BiZn2VO6 (P-1): theory against experiment

### Band gap
| source | value | notes |
|---|---|---|
| experiment | 2.4 eV | powder, diffuse reflectance |
| r²SCAN | 3.02 eV | calculated |
| DD-r2SCANH with spin-orbit coupling | 4.69 eV | calculated |
| r2SCAN+rVV10 | 2.94 eV | calculated |
| GW (G0W0@r2SCAN) | 4.66 eV | calculated |
| HSEsol | 4.14 eV | calculated |
| DD-RSH-CAM with spin-orbit coupling | 4.98 eV | calculated |
| PBEsol with ACBN0's U's | 2.75 eV | calculated |
| HSE | 4.05 eV | calculated |
| r2SCANh | 3.90 eV | calculated |